Calculated properties

Crystal & Space group & Case & expt. & Theory & Remark & Result \\
\hline
strontium palladium indium silicide Sr₂Pd₄InSi₃ & P4̄m2, no. 115 & - & - & r²SCAN & - & states at the Fermi level per eV per atom of its element (Sr 4d) 0.52; states at the Fermi level per eV per atom of its element (Pd 4d) 0.27; states at the Fermi level per eV per atom of its element (In 5s) 0.051; states at the Fermi level per eV per atom of its element (In 5p) 0.56; states at the Fermi level per eV per atom of its element (Si 3p) 0.60 \\
potassium manganese sulfide K₆MnS₄ & P6₃mc, no. 186 & - & - & r2SCAN+rVV10 shifted to the HSE06 gap & - & onset of direct absorption at 1 per μm 2.84 eV; calculated onset above band gap 0.06 eV; onset of direct absorption at 10 per μm 4.25 eV; direct absorption at 589 nm 0.00 per μm; efficiency of an ideal solar cell 0.5 μm thick by direct absorption 6.5 % \\
rubidium arsenide Rb₂As₃ & Fmmm, no. 69 & - & - & r2SCAN+rVV10 & - & volume 34 Å³ per atom \\
Y2AgAu6 & C2/m & - & - & r²SCAN & - & reflectance (450 nm) 43 %; reflectance (550 nm) 51 %; reflectance (633 nm) 53 %; reflectance (650 nm) 54 % \\
SrHfO3 & Cmcm & - & - & r²SCAN & - & electron mass (along c) 0.43 m_e; electron mass (along b) 0.43 m_e; electron mass (along a) 2.6 m_e \\
intermetallic VCrFe₆ & Pm3̄, no. 200 & - & - & r²SCAN & - & plasma frequency 3.79 eV; rms Fermi velocity 3.42 ×10⁵ m/s; resistivity times mean free path 12.6 ×10⁻¹⁶ Ω m²; spin polarisation of current 33 % \\
KAuCl2 & R-3m & - & - & r2SCAN+rVV10 shifted to the HSE06 gap & - & refractive index at long wavelengths 1.62; electronic permittivity 2.63; refractive index at 589 nm 1.65; birefringence at long wavelengths 0.176; birefringence at 589 nm 0.186; Abbe number 37 \\
Ga2TeS4 & I4/m & - & - & r2SCAN+rVV10 & - & mean electron effective mass 0.42 electron masses \\
intermetallic YScIn₂ & Fm3̄m, no. 225 & - & - & r²SCAN & - & formation energy -0.5 eV per atom \\
intermetallic Mg₃Pd₄Zn & I4/mmm, no. 139 & - & - & r²SCAN & - & electrons per atom (filled shells, Pd 4d) 9.6; band centre from the Fermi level (filled shells, Pd 4d) -3.31 eV; electrons per atom (filled shells, Zn 3d) 10; band centre from the Fermi level (filled shells, Zn 3d) -7.36 eV \\
TmVO4 & I41/a & - & TmVO4 (I41/amd): band gap = 3.7 eV (optical measurement) & r²SCAN & 4f levels left out & calculated least direct gap 3.01 eV \\
intermetallic TiTa₃Ru₄ & Pmmm, no. 47 & Ru-99 Moessbauer spectrometry & - & r²SCAN & - & mean isomer shift against Ru metal 0.00 mm/s \\
URb₂O₂Se₂ & C2/m, no. 12 & - & - & r2SCAN+rVV10 & - & field gradient Vzz (O) 0.82 ×10²¹ V/m²; field gradient's asymmetry (O) 0.67; quadrupole coupling size (O) 0.505 MHz; highest NQR line (O) 0.141 MHz; field gradient Vzz (Se) -11.3 ×10²¹ V/m²; field gradient's asymmetry (Se) 0.09 \\
Mg6IrAg2 & P-3m1 & - & - & r²SCAN & - & electrons per atom (filled shells, Ir 5d) 8.8; band centre from the Fermi level (filled shells, Ir 5d) -2.03 eV; electrons per atom (filled shells, Ag 4d) 9.9; band centre from the Fermi level (filled shells, Ag 4d) -5.45 eV \\
calcium titanium ruthenium oxide Ca₂TiRuO₆ & P2₁/c, no. 14 & - & - & r²SCAN & - & electrons per atom (filled shells, Ti 3d) 2.1; band centre from the Fermi level (filled shells, Ti 3d) -5.03 eV; electrons per atom (filled shells, Ru 4d) 5.9; band centre from the Fermi level (filled shells, Ru 4d) -4.30 eV; electrons per atom (filled shells, O 2p) 5.0; band centre from the Fermi level (filled shells, O 2p) -4.37 eV \\
vanadium tungsten germanide V₁₂WGe₃ & Pmmm, no. 47 & - & - & r²SCAN & - & states at the Fermi level 0.99 per eV per atom \\